[SevenNet-l3i5 (machine-learned potential)] Al1 Ca3 N1 [Pm-3m]: polycrystalline longitudinal elastic wave velocity vl = 6.672 km/s, transverse sound velocity vt of the polycrystalline aggregate = 3.860 km/s, ΘD (elastic) = 444.6 K
[r2SCAN] MnFeZn4 [P4/mmm], +1.6% uniaxial strain along [100], other dimensions held: avg. NN distance rNN = 2.664 angstrom, shortest Mn nearest-neighbour distance = 2.711 angstrom, maximum distance from Mn to its first-shell neighbors = 2.754 angstrom
[PBEsol] Al1 B1 N2 [R3m]: lowest optical-branch frequency at the BZ center (negative for an imaginary mode) = 302.0 cm^-1, orientationally averaged electronic relative permittivity εr,∞ = 4.834, orientationally averaged refractive index in the long-wavelength limit = 2.199, double refraction (ne − no) = -0.013
[PET-OMAD-S (machine-learned potential)] Ba1 Ca1 Zn1 [P4/nmm]: ΔHf = -0.11 eV/atom
[PET-OMAD-S (machine-learned potential)] Cu1 Hf2 N1 Zr1 [P4/mmm]: ΔHf = -0.74 eV/atom
[WC] Hg1 Mg2 S4 Zn1 [P3m1], at 1 GPa: computed direct gap Eg,dir = 1.142 eV
[r2SCAN+rVV10] Al2 Ba1 Bi2 O7 [R32] (remark: doubtful: it includes the strain energy of another functional's geometry): ΔHf = -2.50 eV/atom
[HSE06] Ga1 Li1 Pt1 Zr1 [F-43m], biaxially strained by +3% in the (001) plane: computed energy gap = 1.65 eV
[PBEsol] zircon-type yttrium orthovanadate: c44 = 45.88 GPa, highest Γ-point phonon frequency of the simulation cell = 899.5 cm^-1, Hill-averaged Poisson ratio = 0.337, polycrystalline longitudinal elastic wave velocity vl = 6.926 km/s, transverse sound velocity vt of the polycrystalline aggregate = 3.438 km/s, ΘD (elastic) = 486.7 K; vs measured: C44 48.3 GPa; YVO4 (I41/amd): Poisson's ratio 0.33 (single crystal, Nd-doped)
[PBEsol] BaMg2S3 [P-3m1]: CBM effective mass = 0.47 mₑ
[optB88-vdW] Ag2 Ge1 Se2 Te1 [Imm2]: computed energy gap = 0.00 eV
[MACE-MPA-0 (machine-learned potential)] Ni2 Sb1 Zn1 [Fm-3m]: lowest optical-branch frequency at the BZ center (negative for an imaginary mode) = 78.08 cm^-1
[HSE06] Mg2 N2 Sr1 [P-3m1]: computed energy gap = 2.88 eV
[PBEsol] w-BN [P63mc], +2.25% shear strain between [11-20] and [1-100]: computed direct gap Eg,dir = 8.020 eV; vs measured: BN (hexagonal (h-BN), P63/mmc): smallest direct gap 6.45 eV (film, doped, 300 K, photocurrent excitation spectroscopy)
[r2SCAN] Mo3 Nb2 Ti1 [Cmmm]: mean density of states in a window of roughly ±0.2 eV centred on EF = 1.051 states/eV per atom
[MACE-MPA-0+D3(BJ) (machine-learned potential)] Br1 Cd1 Cl5 Ir1 Rb1 [P1]: atomic volume = 30.1 Å³/atom
[OFR2] ordered Zn0.5Cd0.5Cl2 [P2221] (remark: doubtful): hole effective mass mh* harmonically averaged over directions = 1.293 mₑ
[PBEsol] Ta2 W1 [P4/nmm]: atomic volume = 16.9 Å³/atom
[TM] Ag2 Ba1 Pt3 [P6/mmm]: computed energy gap = 0.00 eV
[PBEsol+DMFT] N3 Ta2 V1 [Ima2]: largest screened d-shell local moment in the paramagnetic phase = 0.132 μ_B, maximum short-time (τ = 0) d-shell moment = 1.690 μ_B, m*/m_band = 1.174
[r2SCAN] zinc-blende beryllium selenide, biaxially strained by +3% in the (001) plane: lowest optical-branch frequency at the BZ center (negative for an imaginary mode) = 465.3 cm^-1, average κL at 300 K = 81.19 W/m-K, phonon thermal conductivity perpendicular to the c-axis at 300 K = 82.10 W/m-K, lattice thermal conductivity κL along c at 300 K = 79.38 W/m-K, mean phonon thermal conductivity κph at 300 K, excluding phonon-isotope scattering = 162.7 W/m-K
[PBEsol] Ga1 Hf4 Si1 [I422]: c33 = 260.7 GPa, c44 = 106.5 GPa, direction-averaged ωp = 3.803 eV, unscreened plasma energy in the basal plane = 3.223 eV, unscreened plasma frequency along c = 4.754 eV, orientation-averaged ρλ product = 14.16 10⁻¹⁶ Ω m²
[rev-vdW-DF2] Au1 P1 S2 [Cm]: computed direct gap Eg,dir = 0.613 eV
[r2SCAN+SOC] In1 Mg1 N2 Ti4 [P-6m2]: mean density of states in a window of roughly ±0.2 eV centred on EF = 0.558 states/eV per atom